Calculated properties

Compound; Symmetry; System; Functional; Remark; Calculated band-gap energy [eV]; measured
orthorhombic Ta₂O₅; No. 65; -; PBE0@PBE; -; 4.67; Ta2O5 (Amm2): band gap = 4.0 eV (powder, diffuse reflectance)
tetragonal Fe₈CrMnB₄Si₂; No. 87; -; GGA-PBEsol; -; 0.00; -
trigonal TiS₂; No. 164; nanosheet, 1L; r2SCAN+rVV10; doubtful: the gap is so narrow that the bands may be crossed or inverted; 0.11; TiS2 (P-3m1): band gap = 1.0 eV (film, 1 layer, ARPES)
trigonal Te; No. 152; (0001)-oriented surface, 6.0-Å-thick slab; HSE; -; 0.73; bulk Te (P3121): band gap = 0.32 eV (300 K, direct)
TlGaSeTe; P4/mbm; (100) surface, 8.5 Å film; HSE06@PBE; -; 1.19; -
K2Na2H4SeS3; Cm; -; PBE0+D3(BJ); -; 4.63; -
FeTi; -; (110)-cut slab, ~8 Å thick; r²SCAN; -; 0.00; -
tetragonal ordered Si₁.₅Ge₀.₅C; No. 119; (100)-oriented surface, 8.2-Å-thick slab; GGA-PBE; -; 0.00; -
tetragonal ScLaTe; No. 129; (100)-oriented surface, 4.4-Å-thick slab; r²SCAN; -; 0.00; -
cubic AlTiSc₆N₈; No. 225; -; LDA; -; 0.00; -
trigonal Al₆AsP₂Sb₃; No. 157; -; HSE06@PBE; -; 0.86; -
monoclinic W₃S₄Se₂; No. 8; -; HSE06@PBE; -; 1.33; -
Cd₃Th; -; (0001)-cut slab, around 10 angstroms thick, outermost cadmium swapped out for mercury; PBEsol+SOC; -; 0.00; -
monoclinic KSbS₂; No. 15; (001)-oriented surface, 11.9-Å-thick slab; HSE06@PBE; -; 2.17; bulk KSbS2 (C2/c): band gap = 1.67 eV (polycrystal, 300 K, database entry flagged as not calculated)
zinc-blende GaP; No. 216; (110)-oriented surface, 11.5-Å-thick slab; LAK; -; 1.70; bulk GaP (F-43m): band gap = 2.26 eV (300 K)
tetragonal WGeSi; No. 107; (110)-oriented surface, 11.5-Å-thick slab; LDA; -; 0.00; -